Simulation summary

HfNbN2 (P3m1) | GGA-PBE | density of states within about 0.4 eV of the Fermi level: 0.351 states/eV per atom
Ge7C (P-43m, no. 215) | GFN1-xTB (tight binding) | density of states within about 0.4 eV of the Fermi level: 0.134 states/eV per atom | shear modulus (Hill average): 36.49 GPa | Young's modulus (Hill average): 95.61 GPa | highest zone-centre vibration of the computed cell: 310.9 cm⁻¹ | energy of mixing from C and Ge in the Fd-3m structure: 429.0 meV/atom | Poisson's ratio (Hill average): 0.310
PdNiSi (P31m, no. 157), point defect Si_Ni[0], supercell size: 27 atoms | r²SCAN | density of states within about 0.4 eV of the Fermi level: 0.253 states/eV per atom
Ta5As4 (I4/m) | DFT-LDA | density of states within about 0.4 eV of the Fermi level: 0.363 states/eV per atom
AgIn3 (P63/mmc) | PW91 | density of states within about 0.4 eV of the Fermi level: 0.408 states/eV per atom
Al (Fm-3m) | GGA-PBEsol | density of states within about 0.4 eV of the Fermi level: 0.412 states/eV per atom
ordered In0.5Ga0.5As0.5Sb0.5 (R3m, no. 160), point defect Se_As, 25% Se-doped | GGA-PBE | density of states within about 0.4 eV of the Fermi level: 0.174 states/eV per atom
delafossite PdCoO2 (R-3m, no. 166), point defect N_O, 7.14% N-doped | GGA-PBE (remark: doubtful) | density of states within about 0.4 eV of the Fermi level: 0.432 states/eV per atom
Pt2Al3 (P-3m1, no. 164) | r²SCAN | density of states within about 0.4 eV of the Fermi level: 0.176 states/eV per atom
FeNi2 (I4/mmm), Co substituting for Fe, 20% Co | GGA-PBEsol | density of states within about 0.4 eV of the Fermi level: 1.014 states/eV per atom | spin polarisation near the Fermi level: -46.13 % | net spin moment of the cell: 17.89 μB | largest spin moment on one atom: 2.578 μB
In2AlP2Sb (P3m1, no. 156), point defect Te_P (next to 1 Al and 3 In), 1 out of 8 | PBE+D4 | density of states within about 0.4 eV of the Fermi level: 0.180 states/eV per atom
Ru (ruthenium) (Cmcm, no. 63) | vdW-DF-cx | density of states within about 0.4 eV of the Fermi level: 0.810 states/eV per atom | Drude plasma energy (mean over directions): 8.959 eV | resistivity times mean free path, ρλ (mean over directions): 4.541 10⁻¹⁶ Ω m²; vs experimental value: Ru (P63/mmc): product of resistivity and mean free path 5.06 10⁻¹⁶ Ω m² (film, by Fuchs' model, Fuchs-Sondheimer fit of resistivity against thickness)